CsInCl3 (I4/m), on the r2SCAN+rVV10 structure by G₀W₀@HSE06 -> theoretical band gap 3.8 eV [expt.: optical gap 2.9 eV (charge-ordered distorted double perovskite, 300 K, optical absorbance in diamond anvil cell)]
Cs2KMnF6 (Fm-3m) by B3LYP -> theoretical band gap 3.8 eV
CaFe2O4-type In$_2$O$_4$Sr, at the r²SCAN equilibrium geometry by QSGW with the vertex -> theoretical band gap 4.8 eV [expt.: optical gap 3.8 eV (from a Tauc plot, at an unstated temperature, by diffuse reflectance, on a powder)]
OSTh (P4/nmm, no. 129) by HSE06 -> theoretical band gap 2.0 eV [expt.: band gap 2.22 eV (single crystal, single-crystal optical absorption)]
trigonal Te by r2SCAN0 -> theoretical band gap 2.0 eV [expt.: band gap 0.33 eV (hexagonal)]
goslarite (ZnSO$_4$·7H$_2$O) by PBEsol -> theoretical band gap 4.9 eV
Na$_2$O$_2$ (P$\bar{6}$2m, no. 189) by r2SCANh -> theoretical band gap 3.6 eV
sulvanite Cu$_3$NbSe$_4$ by vdW-DF-cx -> theoretical band gap 1.3 eV [expt.: band gap 2.14 eV (powder, optical absorption)]